First-principles data

[DD-r2SCANH] magnesium sulphide (MgS) (P6₃mc), initial symmetry P63mc: calculated smallest direct gap = 5.708 eV
[rev-vdW-DF2] lead(II,IV) oxide (Pb₃O₄) (Pbam), uniaxial strain ε = +1% along [100]: calculated smallest direct gap = 1.627 eV
[evGW0@r2SCAN] MgCdC₂N₄ (R3̄m), lattice parameters set to MgZnC₂N₄ values: calculated smallest direct gap = 5.555 eV
[HSE] CsHI₂ (I4/mcm), -1.5% strain along the [100] axis, no transverse cell relaxation: calculated smallest direct gap = 4.813 eV, hole mass (harmonic mean over directions) = 1.128 m_e, energy relative to the unstrained cell = 0.413 meV/atom, uniaxial stress, positive in tension = -0.203 GPa
[GGA-PBEsol] Al5P2AsSb2 (Imm2): calculated smallest direct gap = 0.781 eV
[HSE06+D3(BJ)] SbS₂ (C2/m), (001) plane strained biaxially by +3%: calculated smallest direct gap = 1.691 eV
[HSE] zinc-blende ZnSe (F-43m), +2.4% shear strain between [110] and [001]: calculated smallest direct gap = 2.270 eV, energy relative to the unstrained cell = 1.655 meV/atom, shear stress = 0.951 GPa; vs expt.: ZnSe (F-43m): band gap = 2.7 eV (p-type)
[B3LYP] calcium acetylide (CaC₂) (I4/mmm), (001) plane strained biaxially by +1.5%: calculated smallest direct gap = 4.307 eV
[MS1] ScAgV₂O₇ (C2): calculated smallest direct gap = 2.417 eV
[evGW0@r2SCAN] BaTa₂Se₂S₄ (Cm), at p = 2 GPa: calculated smallest direct gap = 2.088 eV
[HSE] Mg2Zn3S5 (Imm2), +1% uniaxial strain along [010]: calculated smallest direct gap = 3.646 eV, energy relative to the unstrained cell = 0.426 meV/atom, uniaxial stress, positive in tension = 0.749 GPa
[GW (G₀W₀@HSE06)] SeOI₂ (P2₁/m), lattice parameters set to SOI₂ values: calculated smallest direct gap = 2.255 eV
[MS2] BaSrRhH₅ (Imm2): calculated smallest direct gap = 0.849 eV
[HISS] CAsF₅N₂OTe₂ (P2₁/c): calculated smallest direct gap = 2.391 eV
[HISS] octafluoronaphthalene (C₁₀F₈), uniaxial strain ε = +2.4% along [010]: calculated smallest direct gap = 4.310 eV
[DD-PBE0] MgSc2GeN4 (I-42m): calculated smallest direct gap = 4.438 eV
[DSH+SOC] gamma-tellurium dioxide, uniaxial strain ε = +2% along [001]: calculated smallest direct gap = 5.503 eV, median energy of the optical transitions = 8.946 eV; vs expt.: unstrained TeO2 (alpha-TeO2 (paratellurite), P41212): smallest direct gap = 3.79 eV (powder, diffuse reflectance spectroscopy)
[r²SCAN] CdZrSi₂O₇ (C2), uniaxial strain ε = -1.5% along [100]: calculated smallest direct gap = 4.468 eV
[HSE] lanthanum disilicate (La₂Si₂O₇) (C2/m): calculated smallest direct gap = 6.347 eV
[vdW-DF] Mg₂HgS₂Te (Imm2): calculated smallest direct gap = 1.359 eV
[GGA-PBEsol] cubic BZO (Pm3̄m): calculated smallest direct gap = 3.358 eV; vs expt.: smallest direct gap = 5.3 eV (cubic perovskite, Γ-Γ)
[M06-SX] tungsten(VI) oxide (WO₃) (P4̄2₁m), uniaxial strain ε = -0.8% along [001]: calculated smallest direct gap = 3.072 eV; vs expt.: unstrained WO3 (P21/c): smallest direct gap = 3.5 eV (direct optical gap, photoelectrochemical)
[r²SCAN] ordered Sn₀.₅Si₀.₃₇₅Ge₀.₁₂₅ (P3m1), (0001) plane strained biaxially by -0.75%: calculated smallest direct gap = 0.422 eV
[GW (G₀W₀@r2SCAN)] Cd₃HgS₂Se₂ (R3m): calculated smallest direct gap = 1.074 eV